Computed values

antifluorite beryllium carbide
functional: DFT-PBE
calculated direct gap Eg^dir: 4.12 eV

La3CuO2S3 (Pnma, no. 62), on the r2SCAN structure
functional: an optimally tuned hybrid with spin-orbit coupling
calculated direct gap Eg^dir: 2.22 eV

olivine-type cadmium orthogermanate (Pnma, no. 62), on the r2SCAN structure
functional: LC-ωPBE
calculated direct gap Eg^dir: 8.20 eV

Er2CdS4 (Fd-3m), on the r2SCAN structure
functional: G₀W₀@r²SCAN
remark: 4f levels left out
calculated direct gap Eg^dir: 2.71 eV
expt.: band gap 1.8 eV (spinel)

Ba2YGaTe5 (Cmc21), on the r2SCAN+rVV10 structure
functional: G₀W₀@r²SCAN, plus r²SCAN's shift by spin-orbit coupling
calculated direct gap Eg^dir: 1.26 eV
expt.: band gap 1.08 eV (powder, diffuse reflectance)

InI (Cmcm)
functional: HSE06+D3
calculated direct gap Eg^dir: 1.45 eV

potassium lead chloride (KPb2Cl5) (P2_1/c, no. 14), on the r2SCAN+rVV10 structure
functional: HISS
remark: it relaxed far from the starting structure
calculated direct gap Eg^dir: 5.13 eV
expt.: band gap 4.79 eV (monoclinic)

Na2ZnSn2S6 (sodium zinc tin sulfide) (Fdd2, no. 43), on the r2SCAN+rVV10 structure
functional: G₀W₀@r²SCAN, plus r²SCAN's shift by spin-orbit coupling
calculated direct gap Eg^dir: 3.40 eV
expt.: band gap 2.71 eV (orthorhombic)

lanthanum hafnate pyrochlore
functional: vdW-DF3-opt2
calculated direct gap Eg^dir: 4.29 eV

vacancy-ordered double perovskite rubidium hexabromostannate (Fm-3m, no. 225), on the r2SCAN+rVV10 structure
functional: PBE0
calculated direct gap Eg^dir: 2.94 eV

rock-salt RbI (Fm-3m), on the r2SCAN+rVV10 structure
functional: CAM-B3LYP
calculated direct gap Eg^dir: 7.60 eV
expt.: band gap 6.1 eV (rocksalt)

CuHg(SeO3)2 (P2_1/c, no. 14)
functional: HSE06+D3
calculated direct gap Eg^dir: 3.83 eV

rhombohedral tetracesium lead hexabromide
functional: BLYP
calculated direct gap Eg^dir: 3.91 eV
expt.: optical gap 3.94 eV (single crystal, 295 K, optical absorption)

Y3Ga5O12 (Ia-3d), on the r2SCAN structure
functional: r²SCAN0
calculated direct gap Eg^dir: 6.50 eV
expt.: optical gap 5.93 eV (8 K, host exciton peak)

antifluorite lithium sulfide (Fm-3m, no. 225)
functional: hybrid DFT (HSE06)
calculated direct gap Eg^dir: 5.39 eV

diamond cubic Si (Fd-3m), on the r2SCAN structure
functional: HISS
calculated direct gap Eg^dir: 3.70 eV
expt.: smallest direct gap 3.5 eV (298 K, at zone centre)

wurtzite magnesium telluride (P6_3mc, no. 186)
functional: DFT (LDA)
calculated direct gap Eg^dir: 2.42 eV
expt.: band gap 3.49 eV (β, wurtzite, direct)

rocksalt strontium oxide
functional: PBE0
calculated direct gap Eg^dir: 5.63 eV
expt.: smallest direct gap 5.79 eV (at X, at an unstated temperature, by optical measurements, on a single crystal)

AgCd2GaS4 (silver cadmium gallium sulfide) (Pmn2_1, no. 31)
functional: DFT-PBEsol
calculated direct gap Eg^dir: 1.02 eV
expt.: band gap 2.15 eV (300 K)

zinc selenite (ZnSeO3) (Pbca, no. 61)
functional: rVV10
calculated direct gap Eg^dir: 3.82 eV

tetragonal BiOI (P4/nmm), on the r2SCAN+rVV10 structure
functional: hybrid DFT (HSE06)
calculated direct gap Eg^dir: 2.63 eV
expt.: smallest direct gap 1.94 eV (298 K, optical absorption)

tetragonal CsAuCl3 perovskite, on the r2SCAN+rVV10 structure
functional: CAM-B3LYP
calculated direct gap Eg^dir: 3.30 eV

potassium disilicate (K2Si2O5) (Cc, no. 9)
functional: vdW-DF-cx
calculated direct gap Eg^dir: 4.57 eV

rocksalt strontium selenide (Fm-3m, no. 225)
functional: r²SCAN+D3
calculated direct gap Eg^dir: 3.22 eV
expt.: smallest direct gap 4.47 eV (NaCl type, single crystal, 2 K, direct gap at X point)